Calculations on Hf3ZrGe4Sb4 (I4mm) (at 1 GPa) with HSE06 yield a cell volume per atom of 20.5 Å³/atom.

With PBEsol, we obtain for CrAs2 (C2/m) (+1.5% uniaxial strain along [001]) a cell volume per atom of 14.9 Å³/atom.

Calculations on SrCuSeF (P4/nmm) (-2% uniaxial strain along [110]) with HSE06 yield a cell volume per atom of 18.3 Å³/atom. Experimentally, unstrained SrCuSeF (P4/nmm) has a volume of 18.25 Å³/atom (diffraction).

With r2SCAN, we obtain for CsRbSbF5 (Amm2) (+1.6% biaxial strain in the (100) plane) a cell volume per atom of 20.6 Å³/atom.

With PBEsol, we obtain for Sc4C2SbP (P-6m2) a cell volume per atom of 16.4 Å³/atom.

With GFN1-xTB (tight binding), we obtain for Al3BAs4 (Amm2) a cell volume per atom of 19.5 Å³/atom.

Calculations on ordered Sn0.125Ge0.75Si0.125 (P3m1) (at 1.5 GPa) with revTPSS yield a cell volume per atom of 23.6 Å³/atom.

With HSE06, we obtain for PtAg (Fddd) a cell volume per atom of 16.2 Å³/atom.